[DFT-r2SCAN] sodium zinc arsenide NaZn4As3 (space group P4/mmm): atomic volume = 21 Å3/atom [lab value: NaZn4As3 (R-3m): volume 20.61 Å³/atom (200 K, diffraction)]
[PET-OMat-S (machine-learned potential)] Mo3Pt2NiSi3 (space group P3m1): elastic stiffness constant C44 = 42.74 GPa, ν_VRH = 0.459, longitudinal sound speed in the polycrystalline material = 4.487 km s⁻¹, S-wave velocity of the polycrystalline material = 1.232 km s⁻¹, Debye temperature ΘD from the average sound velocity = 164.4 K
[PET-OMat-S (machine-learned potential)] FeHf2Ga2 intermetallic (space group P4/mbm): lowest zone-centre optic mode frequency (negative when imaginary) = 27.44 cm⁻¹
[DFT-r2SCAN] cristobalite-type GeO2 (space group P41212), +1.6% isotropic strain within the (100) plane: atomic volume = 15 Å3/atom [lab value: unstrained GeO2 (P42/mnm): volume 9.26 Å³/atom (diffraction)]
[PET-OMat-S (machine-learned potential)] cesium yttrium manganese chloride CsYMnCl6 (space group P-31c): atomic volume = 35 Å3/atom
[DFT-r2SCAN] As4C2ClFLa2 (space group Pm), external pressure of 2 GPa (remark: doubtful: the cell's symmetry or starting geometry may have kept it from a lower structure): atomic volume = 20 Å3/atom
[DFT-PBEsol] ZrTiO4 (space group I41md) (remark: doubtful): static dielectric constant = 232 [lab value: ZrTiO4 (Pbcn): static permittivity 42]
[DFT-PBEsol] sodium actinium osmium selenide NaAc2OsSe6 (space group Fm-3m): lowest zone-centre optic mode frequency (negative when imaginary) = -87.09 cm⁻¹
[DFT-r2SCAN] Hg2Se4Si (space group I-42m): atomic volume = 28 Å3/atom
[DFT-PBEsol] IrRh6In intermetallic (space group P4/mmm), +1.5% strain applied along the [001] axis: power reflection coefficient at 589 nm = 76.90 %, real refractive index (589 nm) = 2.421, k (589 nm) = 5.497, real refractive index (193 nm) = 0.967, k (193 nm) = 1.878
[DFT (LDA)] SnCd3S4 (space group Pm): formation enthalpy = -0.6 eV atom⁻¹
[MACE-MPA-0 (machine-learned potential)] Zr3Ti3GaBi2 intermetallic (space group P-62m), +2.4% isotropic strain within the (0001) plane: atomic volume = 21 Å3/atom